{"formula": "LiH", "sg": "Fm-3m", "xc": "HSE06@PBE", "calculated band gap [eV]": 3.98}
{"formula": "ZnTe", "sg": "F-43m", "xc": "LAK", "calculated band gap [eV]": 1.78, "experiment": "band gap = 2.28 eV (298 K)"}
{"formula": "TiSiC2", "sg": "P3m1", "case": "+1% uniaxial strain along [0001]", "xc": "GLLB-SC", "calculated band gap [eV]": 2.11}
{"formula": "cubic Rb2Se", "xc": "HSE", "calculated band gap [eV]": 2.77}
{"formula": "211 MAX phase AlTi2C", "case": "+0.75% biaxial strain in the (0001) plane", "xc": "WC", "calculated band gap [eV]": 0.00, "experiment": "unstrained AlTi2C (MAX phase, P63/mmc): band gap = 0 eV (a metal, no gap)"}
{"formula": "cubic BAs", "sg": "F-43m", "xc": "HSE", "calculated band gap [eV]": 1.91, "experiment": "band gap = 1.81 eV (cubic)"}
{"formula": "BiKS2", "sg": "R-3m", "xc": "HSE06@PBE", "calculated band gap [eV]": 2.13, "experiment": "band gap = 1.55 eV (powder, diffuse reflectance)"}
{"formula": "zinc-blende AlN", "xc": "HSE06@PBE", "calculated band gap [eV]": 4.62, "experiment": "band gap = 5.34 eV (zincblende)"}